First-principles data

crystal; symmetry; system; expt.; method; remark; cell volume per atom [Å^3/atom]
CuAl6; C2/m, no. 12; pressure: 10 GPa; -; EAM (force field); -; 14.0
SrAl2O4; P21; -1% biaxial strain in the (100) plane; unstrained SrAl2O4 (P21): volume 13.71 Å³/atom (diffraction); MACE-MPA-0+D3(BJ) (machine-learned potential); -; 13.7
V2Nb7; C2/m, no. 12; pressure: 2 GPa; -; SG4; -; 16.4
Ba2CoNiSb2; P-6m2, no. 187; -; -; GAM; doubtful; 30.1
Hf3CdC; Cmcm, no. 63; -; -; r2SCAN; -; 18.1
MgNiGaO4; Imma, no. 74; -; -; r2SCAN; -; 9.9
Zr2CoPtSi2; C2/m, no. 12; -; -; HSE06; -; 15.4
FeAl5; P-62m; -; -; SCAN+rVV10; doubtful; 14.1